DFT results

DFT (LDA) gives titanite-type CaGe2O5 (No. 15) (-1% biaxial strain in the (001) plane) a theoretical smallest direct gap of 2.845 eV.
HSE06+D3(BJ) predicts that rhombohedral H2ILa (No. 166) (+4.5% shear strain between [11-20] and [1-100]) has a theoretical smallest direct gap of 3.264 eV, an energy relative to the unstrained cell of 5.085 meV/atom and a shear stress of 1.852 GPa.
DFT (PBEsol) predicts that ScGe2SbSeS4 (Cm) has a theoretical smallest direct gap of 0.915 eV.
DFT (r2SCAN) gives orthorhombic Si7Sn (No. 25) a theoretical smallest direct gap of 0.582 eV.
SCAN+rVV10 gives trigonal lithium hexafluorotitanate (Li2TiF6) (No. 162) (+1.12% shear strain between [0001] and [1-100]) a theoretical smallest direct gap of 5.359 eV.
hybrid DFT (HSE06) gives tetragonal CdF4In2 (No. 139) (+1.2% biaxial strain in the (001) plane) a theoretical smallest direct gap of 1.919 eV.
DD-RSH-CAM gives half-Heusler IrSbTi (No. 216) a theoretical smallest direct gap of 2.411 eV. In experiments on it, the smallest direct gap is 2.4 eV (powder, diffuse reflectance).
AM05 gives rocksalt zinc oxide (No. 225) (+1% uniaxial strain along [001]) a theoretical smallest direct gap of 2.236 eV. Experiment gives unstrained ZnO (P63mc) a band gap of 3.2 eV (300 K).
rMGGAC gives orthorhombic aluminum tantalate (AlTaO4) (No. 65) a theoretical smallest direct gap of 2.468 eV.
HISS predicts that orthorhombic AsIn4PSb2 (No. 38) has a theoretical smallest direct gap of 0.572 eV and a hole mass (harmonic mean over directions) of 0.097 m_e.
evGW0@r2SCAN gives tetragonal BaGeP2 (No. 122) a theoretical smallest direct gap of 1.447 eV.
hybrid DFT (HSE06) gives BaHBrCl (Pm) (+1% biaxial strain in the (001) plane, other dimensions held) a theoretical smallest direct gap of 6.266 eV.